Crystal, Space group, Case, Theory, Result, observed
(010)-oriented Co5GaMn6 surface, "Cmmm, no. 65", 12.0 Å film, GGA-PBEsol, density of states within about 0.2 eV of the Fermi level 0.963 states/eV per atom; spin polarisation near the Fermi level 29.63 %; largest spin moment on one atom 3.251 μB, -
Cd6MgZnS6Se2, Fmm2, -, HSE, volume 25.2 Å³/atom, -
(010)-oriented AlGa5N3Sb3 surface, "Cm, no. 8", 5.6 Å film, HSE, electron affinity 3.98 eV, -
(001)-oriented Cu2InSn surface, "Pmmn, no. 59", 14.3 Å film, r2SCAN+D3(BJ), work function 3.97 eV, -
Ba3YHf2O9, P-3m1, "neutral Hf vacancy, 30-atom cell", r²SCAN, mean outward shift of the defect site's first shell of neighbours 0.107 Å; largest shift of a host atom 0.379 Å, -
Al2Ni, "I4/mmm, no. 139", -, PBEsol+DMFT, largest lasting moment of a d shell in the paramagnet 0.000 μB; largest instantaneous moment of a d shell 0.932 μB, -
AgAlS2 (silver aluminum disulfide), "Pna2_1, no. 33", "(100) surface, 6.6 Å film", HSE, computed band gap 3.19 eV, "bulk AgAlS2 (I-42d): band gap 3.13 eV (single crystal, room-temperature gap)"
AgF6Rh, "R-3, no. 148", "Bi_Ag defect, 1 in 4", PET-OMat-S (machine-learned potential), substitution energy -4.55 eV, -
C7Ta4V3, "R-3m, no. 166", -, PBEsol+DMFT, largest lasting moment of a d shell in the paramagnet 0.193 μB; largest instantaneous moment of a d shell 1.762 μB, -
CaNb2O8Zr, "I-4m2, no. 119", -, mBJ, hole mass (harmonic mean over directions) 1.931 m_e, -
AlSi2Zr2, -, "thin film exposing the (100) face, about 8 Å thick (on the ordered crystal's own axes), with Sn for the outermost Al", N12-SX, density of states within about 0.2 eV of the Fermi level 0.280 states/eV per atom, -
Ca2Pt2Cd, Immm, "(010) surface, 11.6 Å film", r²SCAN, surface energy 1.08 J/m2, -